First-principles data

DFT-HSE06 run on YCl3 (C2/m) finished: electronic permittivity = 2.76, refractive index = 1.66, birefringence = 0.072, reflectance below the gap = 0.062, electronic polarisability = 10.6 Å³ per formula unit
DFT-HSE06 run on MnSbS2Cl (Pnma) finished: electronic permittivity = 7.10, refractive index = 2.67, birefringence = 0.462, reflectance below the gap = 0.206, electronic polarisability = 17.4 Å³ per formula unit
DFT-HSE06 run on BiF5 (C2/c) finished: electronic permittivity = 2.44, refractive index = 1.56, birefringence = 0.029, reflectance below the gap = 0.048, electronic polarisability = 6.59 Å³ per formula unit
DFT-r2SCAN run on Al4CO4 (Cmc21) finished: electronic permittivity = 3.14, ionic permittivity = 2.79, refractive index = 1.77, birefringence = 0.030, reflectance below the gap = 0.078, electronic polarisability = 11.1 Å³ per formula unit; vs experiment: Al4CO4 (orthorhombic): refractive index = 2.01 (at 589 nm, greatest principal value)
DFT-r2SCAN run on Sr3InRhO6 (R-3c) finished: electronic permittivity = 4.52, ionic permittivity = 8.17, refractive index = 2.13, birefringence = 0.234, reflectance below the gap = 0.130, electronic polarisability = 19.7 Å³ per formula unit
DFT-HSE06 run on MgZn7Se8 (F-43m) finished: electronic permittivity = 5.81, refractive index = 2.41, birefringence = 0.000, reflectance below the gap = 0.171, electronic polarisability = 54.5 Å³ per formula unit
DFT-HSE06 run on YAlO3 (Imma) finished: electronic permittivity = 3.79, refractive index = 1.95, birefringence = 0.055, reflectance below the gap = 0.103, electronic polarisability = 5.82 Å³ per formula unit; vs experiment: YAlO3 (Pnma): refractive index = 1.95, size of the birefringence = 0.017 (single crystal, at 589 nm); YAlO3 (orthorhombic distorted perovskite (Pbnm), Pnma): electronic permittivity = 3.625 (single crystal, along b, 300 K, spectroscopic ellipsometry)
r2SCAN and r2SCAN+rVV10 run on Te2Se (R3m) finished: electronic permittivity = 22.4, ionic permittivity = 66.9, refractive index = 4.73, birefringence = 1.589, reflectance below the gap = 0.424, electronic polarisability = 19.4 Å³ per formula unit
r2SCAN+U and HSE06 run on KFe(SO4)2 (C2/m) finished: electronic permittivity = 2.72, ionic permittivity = 5.24, refractive index = 1.65, birefringence = 0.108, reflectance below the gap = 0.060, electronic polarisability = 14.4 Å³ per formula unit; vs experiment: refractive index = 1.684 (yavapaiite, at 589 nm, middle principal value)
r2SCAN+U and HSE06 run on SrCrF6 (C2/m) (remark: has imaginary modes) finished: electronic permittivity = 2.54, refractive index = 1.60, birefringence = 0.062, reflectance below the gap = 0.053, electronic polarisability = 8.12 Å³ per formula unit, highest polar longitudinal frequency = 723 cm-1
DFT-r2SCAN run on La2MoO6 (C2/c) finished: electronic permittivity = 4.37, ionic permittivity = 14.6, refractive index = 2.09, birefringence = 0.072, reflectance below the gap = 0.124, electronic polarisability = 16.8 Å³ per formula unit
DFT-r2SCAN run on Na2Pd3O4 (Immm) finished: electronic permittivity = 7.84, ionic permittivity = 3.34, refractive index = 2.80, birefringence = 1.044, reflectance below the gap = 0.224, electronic polarisability = 18.2 Å³ per formula unit
DFT-r2SCAN run on Ca2GeSiN4 (I-4) finished: electronic permittivity = 4.91, ionic permittivity = 9.66, refractive index = 2.22, birefringence = 0.052, reflectance below the gap = 0.143, electronic polarisability = 13.5 Å³ per formula unit
r2SCAN+U and HSE06 run on Mn4SnO8 (C2/m) finished: electronic permittivity = 4.45, ionic permittivity = 7.55, refractive index = 2.11, birefringence = 0.384, reflectance below the gap = 0.127, electronic polarisability = 20.3 Å³ per formula unit
r2SCAN and r2SCAN+rVV10 run on Ag2Bi2Al2S3Cl8 (P-62c) finished: electronic permittivity = 4.15, ionic permittivity = 4.69, refractive index = 2.04, birefringence = 0.224, reflectance below the gap = 0.117, electronic polarisability = 55.4 Å³ per formula unit
r2SCAN and HSE06 run on Ag3PdF6 (P21/c) finished: electronic permittivity = 3.73, ionic permittivity = 4.17, refractive index = 1.93, birefringence = 0.100, reflectance below the gap = 0.101, electronic polarisability = 16.4 Å³ per formula unit